{"formula": "CeHf7O16", "sg": "P2", "xc": "DFT-r2SCAN", "shear modulus μ [GPa]": 69, "Young's modulus [GPa]": 182}
{"formula": "KInSb3P", "sg": "Pnma", "xc": "Boltzmann equation in r²SCAN", "fraction of the phonon thermal conductivity carried by interband tunneling at room temperature (r2SCAN BTE) [%]": 5.55, "r2SCAN BTE mode-averaged phonon linewidth normalized by frequency at room temperature [%]": 1.82}
{"formula": "IrGe", "sg": "Pnma", "xc": "DFT-r2SCAN", "formation energy [eV/atom]": -0.34, "experiment": "formation enthalpy = -66.2 kJ/mol (by direct synthesis calorimetry)"}
{"formula": "KHTe", "sg": "Pbca", "case": "(210) surface", "xc": "r²SCAN+rVV10", "E_surf [J m-2]": 0.23}
{"formula": "Al2(CN2)3", "sg": "R-3c", "xc": "Boltzmann equation in r²SCAN", "relative coherence contribution to the lattice thermal conductivity at room temperature (r2SCAN) [%]": 5.00, "ratio of maximum to minimum directional lattice thermal conductivity at room temperature from the Boltzmann transport equation with the r2SCAN functional": 1.50, "lattice thermal conductivity along the least conductive direction at room temperature (BTE, r2SCAN) [W/mK]": 12.59, "mean phonon Γ/ω (r2SCAN, 300 K) [%]": 1.1, "directionally averaged lattice thermal conductivity κ_L at room temperature from the r2SCAN phonon BTE [W/mK]": 14.68}
{"formula": "β-NaVO3", "sg": "Pnma", "xc": "DD-r²SCANH", "minimum direct energy gap less the fundamental gap with the dielectric-dependent hybrid DD-r²SCANH [eV]": 0.06}
{"formula": "Ag3Sn5P6", "sg": "I-43m", "case": "temperature: 600, bands: hse06, carriers: holes, doping: 19", "xc": "phonons at Γ and the response to a field (r²SCAN+rVV10)", "static dielectric constant used in AMSET": 19.4, "effective energy of the polar optical phonons [meV]": 17}
{"formula": "Sr3PbHf4Ge4O20", "sg": "C2", "xc": "DFT-r2SCAN", "average volume per atom [Å³/atom]": 14.0}
{"formula": "Cu4Hg2Zn", "sg": "R-3", "case": "(10-11) surface", "xc": "DFT-r2SCAN", "E_surf [J m-2]": 0.93}
{"formula": "ScNb2N2H", "sg": "P-3m1", "case": "(01-12) surface", "xc": "DFT-r2SCAN", "E_surf [J m-2]": 2.12}
{"formula": "1T-hafnium disulfide", "xc": "QSGW with the vertex", "vertex-corrected QSGW band gap [eV]": 1.94, "minimum vertical gap E_g,dir at the vertex-corrected QSGW level [eV]": 2.94, "experiment": "band gap = 2.0 eV (indirect)"}
{"formula": "Ru2HfSi", "sg": "Fm-3m", "case": "temperature: 300", "xc": "Boltzmann equation in r²SCAN", "directionally averaged lattice thermal conductivity κ_L at room temperature from the r2SCAN phonon BTE [W/mK]": 15.62, "lattice thermal conductivity along the least conductive direction at room temperature (BTE, r2SCAN) [W/mK]": 15.62, "ratio of maximum to minimum directional lattice thermal conductivity at room temperature from the Boltzmann transport equation with the r2SCAN functional": 1.00, "r2SCAN BTE mode-averaged phonon linewidth normalized by frequency at room temperature [%]": 0.60, "fraction of the phonon thermal conductivity carried by interband tunneling at room temperature (r2SCAN BTE) [%]": 1.00}